Computed values

| Formula | Symmetry | System | expt. | Theory | Remark | Highest optical phonon frequency at Γ [1/cm] |
|---|---|---|---|---|---|---|
| trigonal SrLaAg2Ga2 | P-3m1 | -1.2% [11-20] uniaxial strain | - | HSE06 | doubtful: it relaxed to a cell whose proportions differ from the given one's by over 8%; without LO-TO splitting | 156 |
| SnCl3 | C2/m | at 8 GPa | - | LDA | doubtful: the cells may differ in a second way, such as a distortion that only some of them made, so their differences needn't come from the stated change; without LO-TO splitting | 373 |
| cubic Na3AgI3Br | Pm-3m | - | - | HSE06 | without LO-TO splitting | 149 |
| rhombohedral Hf2AlC | R-3m | in the unit cell of Hf2GaC | - | r2SCAN | without LO-TO splitting | 600 |
| rhombohedral divanadium carbide | R-3m | in the unit cell of Mo2C | - | HSE06 | without LO-TO splitting | 635 |
| orthorhombic Cu2CdGeS2Se2 | Fmm2 | -1.2% (001) biaxial strain | - | r2SCAN | without LO-TO splitting | 344 |
| rhombohedral CsRb2Na3P2 | R-3m | in the unit cell of CsRb2Na3As2 | - | MACE-MPA-0 (machine-learned potential) | without LO-TO splitting | 280 |
| rhombohedral cadmium cyanamide | R-3m | - | - | r2SCAN | without LO-TO splitting | 2074 |
| tetragonal lithium gallium telluride | I4/mcm | - | LiGaTe2 (I-42d): highest zone-centre phonon = 340 cm⁻¹ (Raman and infrared spectra) | PBEsol | without LO-TO splitting | 228 |
| rhombohedral In2Al2P3Sb | R3m | +2% (11-20) biaxial strain | - | r2SCAN | without LO-TO splitting | 420 |
| orthorhombic Ti3Ga5 | Pmmm | - | - | HSE06 | without LO-TO splitting | 318 |
| orthorhombic Rb4Li2BiSb | Amm2 | -1.5% [001] uniaxial strain | - | PBEsol | without LO-TO splitting | 429 |
| hexagonal CuScSn | P6_3mc | in the unit cell of CuTiSn | - | HSE06 | without LO-TO splitting | 343 |
| rhombohedral ScGeSbTe4 | R3m | - | - | LDA | without LO-TO splitting | 244 |
| NbIrPb | F-43m | - | - | r2SCAN | without LO-TO splitting | 179 |
| tetragonal B2AsBi | P-4m2 | - | - | PBEsol | without LO-TO splitting | 633 |